First-principles data

TaNbGe in Fmmm by PBEsol => V/N 17 Å^3/atom
V6ZnAu in Pm-3 by MACE-MPA-0 (machine-learned potential) => V/N 14 Å^3/atom
RuNi7 in Fm-3m by r2SCAN => V/N 11 Å^3/atom
TaTi2SiC4 in P3m1, at 4.5 gigapascals by r2SCAN => V/N 12 Å^3/atom
AgZnBi in C2/m by HSE06 => V/N 23 Å^3/atom
CuHg2GaSe4 in I-4 by PBEsol => V/N 25 Å^3/atom
CaTi2O4-type magnesium aluminum oxide, +1% axial strain in the [001] direction by MACE-MPA-0 (machine-learned potential) => V/N 9 Å^3/atom [measured: unstrained MgAl2O4 (Fd-3m): volume = 9.87 Å³/atom (diffraction)]
Cd2Nb2O7 in Fd-3m by PBEsol => V/N 13 Å^3/atom [measured: volume = 12.67 Å³/atom (diffraction)]
Sn3PtS6Se2 in P3m1, -1.2% axial strain in the [11-20] direction by r2SCAN+D3(BJ) => V/N 23 Å^3/atom
Se2S in C2, (010) biaxial strain, ε = +1.2% by MACE-MPA-0+D3(BJ) (machine-learned potential) => V/N 28 Å^3/atom
Sc3AsS2 in Immm by MS-PBEl => V/N 19 Å^3/atom
CdPdAu6 in I4/mmm by PET-MAD-S 1.6 (machine-learned potential) => V/N 18 Å^3/atom
La2NiP2 in I4/mmm, (100) biaxial strain, ε = +3% by HSE12s => V/N 26 Å^3/atom
CaAlInO4 in P2_1/m by HSE06 => V/N 12 Å^3/atom
TaIrSi2 in Pmc2_1 by optPBE-vdW => V/N 15 Å^3/atom
Na2InSbI6 in R3 by r2SCAN+D3(BJ) => V/N 40 Å^3/atom